{"compound": "Ac₂NiPdO₆", "space_group": "R3̄", "method": "r2SCAN+U", "calculated direct gap E_g^dir [eV]": 1.69}
{"compound": "Li₃SF", "space_group": "P6₃/mmc", "method": "r²SCAN", "calculated bandgap energy [eV]": 4.3}
{"compound": "Li₄PdO₃", "space_group": "Pmmm", "method": "a learned potential, on a structure that the potential relaxed and DFT didn't", "MLIP-relaxed volume (no DFT relaxation) [Å³/atom]": 9.20, "energy of formation ΔE_f from a machine-learned interatomic potential at the geometry optimized with that potential rather than DFT [eV per atom]": -1.694, "MLIP energy above competing phases (MLIP-relaxed structure, no DFT relaxation) [meV/atom]": 67}
{"compound": "KSrTaO4", "space_group": "Cmcm", "method": "HSE", "enthalpy of formation [eV per atom]": -2.8}
{"compound": "Cs₄PtSn₄", "space_group": "P4₂/n", "method": "r2SCAN+rVV10", "mass per unit volume [g/cc]": 5.35, "energy above the convex hull of competing phases [meV/atom]": 44, "cohesive energy [eV per atom]": 2.98}
{"compound": "Ba₃GaSnH₅", "space_group": "R3m", "method": "r²SCAN", "average volume per atom [Å³/atom]": 22}
{"compound": "Li₂MnF₄", "space_group": "Fd3̄m", "method": "r2SCAN+U", "magnetization M [μ_B/atom]": 0.0}
{"compound": "CrNiAs", "space_group": "P4/nmm", "method": "GGA-PBE", "mass per unit volume [g/cc]": 7.64, "cohesive energy [eV per atom]": 4.14, "total DOS at the Fermi energy [per eV per atom]": 0.23}
{"compound": "KBaLaTiO₅", "space_group": "P4/n", "method": "r²SCAN", "average volume per atom [Å³/atom]": 16}
{"compound": "Pb3O4", "space_group": "C2/m", "method": "r2SCAN+rVV10", "average volume per atom [Å³/atom]": 17, "experiment": "Pb3O4 (Pbam): volume 18.17 Å³/atom (140 K, diffraction)"}
{"compound": "Fe9O10", "space_group": "P-1", "method": "r2SCAN+U", "average volume per atom [Å³/atom]": 10}
{"compound": "Ba3SiO5", "space_group": "I4/mcm", "system": "gap: G0W0, wavelength: 589, thickness: 500", "method": "G0W0@r2SCAN", "calculated target G0W0 bandgap for the scissors-shifted spectrum [eV]": 5.73}
{"compound": "Hg₃O(SO₄)", "space_group": "Cm", "system": "NM calculation", "method": "r²SCAN", "average volume per atom [Å³/atom]": 17}
{"compound": "Y₆NiGaGe", "space_group": "Immm", "method": "r²SCAN", "magnetization M [μ_B/atom]": 0.0}
{"compound": "magnesium chloride", "space_group": "Pa3̄", "method": "vdW-DF-cx", "average volume per atom [Å³/atom]": 20, "experiment": "MgCl2 (P-3m1): volume 22.68 Å³/atom (diffraction)"}
{"compound": "K₂NaN", "space_group": "Fm3̄m", "method": "HSE", "calculated bandgap energy [eV]": 0.1}